We ran DD-r²SCANH on the N_i^{0} defect in ordered Sc0.5In0.5N (space group C2/c, monoclinic) (32-site supercell) (remark: doubtful) and found that its theoretical widest gap near the Fermi level is 1.042 eV.
We ran GGA-PBEsol on the Cd_Al defect in ordered In0.6Al0.4P (space group C2/m, monoclinic) (substituted fraction x = 1/6) and found that its density of states within about 0.4 eV of the Fermi level is 0.446 states/eV per atom.
We ran HSEsol on CuMgCa (100) (space group Pbcm, orthorhombic) (11.4 Å thick) (remark: doubtful: it includes the strain energy of another functional's geometry) and found that its surface energy is 0.7 J/m².
When the Lu_Ti defect in half-Heusler PtTiGe (space group F-43m, cubic) (substituted fraction x = 1/8) is calculated with LAK (remark: doubtful: the moment doesn't fit the electron count, so bands are partly filled on this k-mesh), the theoretical widest gap near the Fermi level is 0.963 eV and the theoretical gap between filled and empty levels is 0.000 eV.
We ran WC on ordered Ag5Te2Se0.5S0.5 (space group C2, monoclinic) (remark: doubtful: it includes the strain energy of another functional's geometry) and found that its energy of mixing from Ag5Te2Se and Ag5Te2S in the C2/c structure is -0.030 meV/atom.
We ran r2SCAN meta-GGA on Br substituting for O (site 3 of 3) in Ba3La4O9 (space group R3) (1 in 18) and found that its lattice constant a is 6.437 Å, its lattice constant c is 27.46 Å, its mean distance from the doped site to its 4 nearest neighbours is 3.147 Å and its change in volume per atom is 3.300 %.
When NiCo3Fe3 (space group I4mm, tetragonal) is calculated with r2SCAN meta-GGA, the net magnetic moment is 2.1 μB per atom.
We ran HSE06 hybrid DFT on SnPb2Se3 (100) (space group Cmmm, orthorhombic) (9.1 Å thick) and found that its electron affinity is 3.5 eV.
When a neutral Sc-on-Mg antisite in MgScCu4 (space group F-43m) (48-atom cell) is calculated with r2SCAN meta-GGA, the mean outward shift of the defect site's first shell of neighbours is 0.008 Å and the largest shift of a host atom is 0.061 Å.
We ran MACE-MPA-0 (machine-learned potential) on Cs2SeTeS (space group Cc, monoclinic) and found that its transverse speed of sound in a polycrystal is 1.127 km/s and its elastic Debye temperature is 106.3 K.
When the (11-20) surface of ZrNiCuAl (space group P-6m2) (10.3 Å film) is calculated with optPBE-vdW, the density of states within about 0.2 eV of the Fermi level is 0.762 states/eV per atom.
We ran mBEEF on VHf2Ge2 (space group P4/mbm, tetragonal) and found that its theoretical band gap is 0.0 eV.
When ZrPtSi (space group P-62m) is calculated with r2SCAN meta-GGA, the volume is 16 Å³ per atom. When ZrPtSi (Pnma) is measured, the volume is 16.17 Å³/atom (295 K, diffraction).
When Bi5Ba8Te (space group I-4, tetragonal) is calculated with r2SCAN meta-GGA, the density of states within about 0.4 eV of the Fermi level is 0.708 states/eV per atom.
When the (11-20) surface of Zr3NbAl2C2 (space group P3m1) (6.5 Å film) is calculated with r2SCAN meta-GGA, the work function is 3.0 eV.
When W substituting for Ta (site 1 of 3) in TiTaC2 (space group P4mm) (1 in 12) is calculated with r2SCAN meta-GGA, the lattice constant a is 3.113 Å, the lattice constant c is 13.16 Å, the mean distance from the doped site to its 6 nearest neighbours is 2.201 Å and the change in volume per atom is -0.379 %.
We ran r²SCAN+SOC on Pd14NbSc (space group P4/mmm, tetragonal) and found that its density of states within about 0.4 eV of the Fermi level is 0.908 states/eV per atom.
We ran GGA-PBEsol on Rb3CsOBr2 (space group Immm, orthorhombic) and found that its volume is 38 Å³ per atom.
We ran HSE06 hybrid DFT on Al2Ti (10-10) (space group P63/mmc, hexagonal) (4.4 Å thick) and found that its theoretical band gap is 0.0 eV.
We ran HISS on KLa2MnO5 (space group Immm) and found that its largest spin moment on one atom is 3.464 μB.
When IrMn2N (11-20) (space group P-6m2, hexagonal) (4.0 Å thick) is calculated with HSEsol, the theoretical band gap is 0.0 eV.
When the Hf_V defect in MoVNb2 (space group F-43m, cubic) (substituted fraction x = 1/8) is calculated with vdW-DF3-opt2, the substitution energy is 0.3 eV.
When RhKSe2 (11-20) (space group P-3m1, trigonal) (9.6 Å thick) is calculated with HSEsol, the electron affinity is 3.2 eV.
When a neutral vanadium-on-Ru antisite in Ru4VGe3 (space group I4/mmm, tetragonal) (32-site supercell) is calculated with r2SCAN meta-GGA (remark: doubtful), the density of states within about 0.4 eV of the Fermi level is 0.371 states/eV per atom, the spin polarisation near the Fermi level is 33.25 %, the net spin moment of the cell is 0.854 μB and the largest spin moment on one atom is 0.768 μB.
When the Bi_In defect in wurtzite InAs (space group P63mc, hexagonal) (substituted fraction x = 1/18) is calculated with optPBE-vdW (remark: doubtful), the net spin moment of the cell is 0.247 μB and the largest spin moment on one atom is 0.024 μB.
We ran SevenNet-0+D3(BJ) (machine-learned potential) on RbK2Nb3O9 (space group P3m1) and found that its bulk modulus is 119 GPa.
We ran HSE06 hybrid DFT on the (001) surface of Sr2Pd2In3 (space group C2/m) (13.9 Å film) and found that its work function is 3.7 eV.
When the Zn_Cd defect (site 1 of 2) in SnCd4Se5 (space group C2/m, monoclinic) (substituted fraction x = 1/12) is calculated with r²SCAN+rVV10, the density of states within about 0.4 eV of the Fermi level is 0.098 states/eV per atom.
When W3Ta2 (110) (space group P4/mmm, tetragonal) (9.0 Å thick) is calculated with r2SCAN meta-GGA, the work function is 4.8 eV.
When Nb2MoTa9C6 (space group P3m1, trigonal) (widely separated impurity pair) is calculated with r2SCAN meta-GGA, the density of states within about 0.4 eV of the Fermi level is 0.310 states/eV per atom.
We ran OFR2 on the Ag_i^{0} defect in Ag3RbSe2 (space group P-3m1, trigonal) (36-site supercell) and found that its theoretical widest gap near the Fermi level is 1.200 eV and its theoretical gap between filled and empty levels is 0.000 eV.
When Hf3Zr2Ti2N7 (space group C2/m) is calculated with r2SCAN meta-GGA, the shortest distance between two atoms is 2.155 Å.